Computed values

| crystal | symmetry | lab value | method | calculated band gap [eV] |
|---|---|---|---|---|
| trigonal Y6Ge2SiS14 | P3, trigonal | - | HSE06 | 1.97 |
| rhombohedral TlSbO3 | R3m, rhombohedral | - | HSE06 | 1.60 |
| monoclinic LiSbS2 | C2/m, monoclinic | - | r²SCAN+D4 | 1.76 |
| triclinic Cu2Th3S7 | P1, triclinic | - | HSE06 | 2.56 |
| trigonal TiGeO4 | P3121, trigonal | - | HSE06 | 6.33 |
| trigonal CsReSiN4 | P-3m1, trigonal | - | HSE06 | 2.43 |
| cubic VFeBi | F-43m, cubic | - | HSE06 | 0.00 |
| fluorite CeO2 | - | band gap 3.2 eV (fluorite, single crystal, UV-visible absorption) | r²SCAN+U | 2.20 |